Within HISS, rhombohedral ordered AlAs0.6Sb0.4 [R3m, No. 160] is found to have a computed E_g^dir of 1.770 eV and a directional harmonic mean hole mass ⟨1/m_h*⟩⁻¹ of 0.256 mₑ.
rhombohedral Hg3ZnS3Te [R3m, No. 160] was studied in HISS, where its computed E_g^dir equals 1.084 eV and its directional harmonic mean hole mass ⟨1/m_h*⟩⁻¹ equals 0.240 mₑ.
Cd2Al2S2Se3 [P-3m1] was studied in MGGAC, where its computed E_g^dir equals 2.155 eV.
monoclinic Pb2ZnO2I2 [C2/m, No. 12] was studied in GW (G0W0@r2SCAN), where its computed E_g^dir equals 3.476 eV.
Within r2SCAN+SOC, tetragonal ordered In0.75Ga0.25P [P-4m2, No. 115] is found to have a computed E_g^dir of 1.136 eV. In the lab, In0.75Ga0.25P (P63mc) shows a band gap of 1.6 eV (nanostructure, 10 K, photoluminescence assigned to band-to-band emission).
Within HSE06 hybrid DFT, Rb4CsH5 [R-3m] is found to have a computed E_g^dir of 3.666 eV.
Within DFT-LDA, cubic Au3TaS4 [P-43m, No. 215] is found to have a computed E_g^dir of 0.959 eV.
rhombohedral InAl4PAs4 [R3m, No. 160] (uniaxially strained by -1.5% along [0001]) was studied in HSE06 hybrid DFT, where its computed E_g^dir equals 1.948 eV.
Within TPSS, BaCa2Br6 [P-31m] is found to have a computed E_g^dir of 5.115 eV.
Within AM05, rhombohedral Mg2PI [R3m, No. 160] is found to have a computed E_g^dir of 1.822 eV.
Li2SrGeS4 [I-42m] was studied in DSH, where its computed E_g^dir equals 3.954 eV. When it is measured, the band gap is 3.75 eV (tetragonal).
triclinic YPSe4 [P-1, No. 2] (P = 1.5 GPa) was studied in HSEsol, where its computed E_g^dir equals 1.958 eV.
Hg2AsI2 [P-1] (on the lattice of Hg2SbI2) was studied in HSE06+D3(BJ), where its computed E_g^dir equals 2.528 eV.
tetragonal Mg2CuGaTe4 [I-42m, No. 121] was studied in DSH, where its computed E_g^dir equals 2.240 eV.
cubic red copper oxide [Pn-3m, No. 224] (under biaxial strain of +3% in the (110) plane, other dimensions fixed) was studied in HSE06 hybrid DFT, where its computed E_g^dir equals 1.872 eV. Experimentally, unstrained Cu2O (cuprite, Pn-3m) has a band gap of 2.2 eV.
Within DFT (PBEsol), K2PbSTe [P21/m] is found to have a computed E_g^dir of 1.409 eV.
tetragonal CdBe4SSe4 [I-4m2, No. 119] was studied in DFT (PBEsol), where its computed E_g^dir equals 2.154 eV.
Within N12-SX, monoclinic Sb4S5 [P21, No. 4] is found to have a computed E_g^dir of 2.263 eV.
monoclinic La4S2TeSeH4 [C2/m, No. 12] (+1.6% biaxial strain parallel to (001)) was studied in DFT (PBEsol), where its computed E_g^dir equals 1.891 eV.
tetragonal Zn2GeTe4 [I-42m, No. 121] (uniaxially strained by -0.75% along [100]) was studied in HSE06 hybrid DFT, where its computed E_g^dir equals 1.784 eV, its total energy per atom referenced to zero strain equals 0.177 meV/atom and its uniaxial stress (+ tensile, − compressive) equals -0.241 GPa.
orthorhombic AsNO [I212121, No. 24] was studied in DFT-LDA, where its computed E_g^dir equals 3.021 eV.
Within DFT (PBEsol), orthorhombic Mg2ZnO3 [Immm, No. 71] is found to have a computed E_g^dir of 1.694 eV.
Within GW (G0W0@r2SCAN), Mg3Zn2O5 [R-3m] (at 2 GPa) is found to have a computed E_g^dir of 5.405 eV.
orthorhombic Cs3TaS2Se2 [Fmm2, No. 42] (+1% biaxial strain parallel to (001)) was studied in TASK, where its computed E_g^dir equals 3.645 eV.